DFT results

At the RPBE level, rhombohedral ordered Ba$_{0.5}$Sr$_{0.5}$S [No. 166] (compare: mixture) shows a RPBE equilibrium volume of 31.62 A^3/atom and a ΔE$_f$ (RPBE) of -2.066 eV per atom. At the PBE level, hexagonal Mn$_5$Si$_3$ [No. 193] shows a volume of 11.5 A^3/atom. Measurements on it find a volume of 12.38 Å³/atom (diffraction). At the r2SCAN level, orthorhombic CuTlO$_2$ [No. 63] shows a theoretical density of 7.35 g/cc, a ΔE vs. competing phases of 86 meV/atom and a crystal binding energy relative to isolated atoms of 3.58 eV per atom. At the r2SCAN level, ferruccite (NaBF$_4$) [No. 63] shows a shear modulus of 14.3 GPa and a Young's modulus E of 37 GPa. According to r2SCAN+D4, (PH3S)(PH3Se) [P1] has a theoretical density of 1.94 g/cc. According to a learned potential (on structures that it relaxed and DFT didn't), hexagonal Ta$_4$HfC$_5$ [No. 194] (ion: Cu, by: interstitial, directions: 1) has a ML-potential diffusion barrier for interstitial Cu of 3.63 eV. According to r2SCAN+U, monoclinic CrVO$_4$H [No. 6] has a maximum atomic magnetic moment μ$_{max}$ of 2.41 μB, a saturation magnetization of 0.75 T and an E(lowest non-FM order) − E(FM) of 17 meV per magnetic atom. According to r2SCAN, cubic WZnRa$_2$O$_6$ [No. 225] has a net magnetic moment μ of 0.00 Bohr magnetons per atom.